[r²SCAN] WCoBe (Cmcm, #63): bulk modulus = 241 GPa
[r²SCAN] CaFeN2 (Fdd2): bulk modulus = 122 GPa
[r²SCAN] LiYVO4 (Cmcm, #63): bulk modulus = 106 GPa
[r²SCAN] Pd4SnH2 (C2, #5): bulk modulus = 151 GPa
[r2SCAN+U] SrCa3Cr4O8 (P4/mmm): bulk modulus = 127 GPa
[r²SCAN] La4CoFeTi2Ge2N6 (P-4m2, #115): bulk modulus = 110 GPa
[r2SCAN+rVV10] Cs4CaCr3I12 (Im-3): bulk modulus = 21 GPa
[r²SCAN] YCu (I41/amd): bulk modulus = 71 GPa [experimental value: YCu (Pm-3m): bulk modulus = 70.1 GPa (single crystal, from measured single-crystal elastic constants)]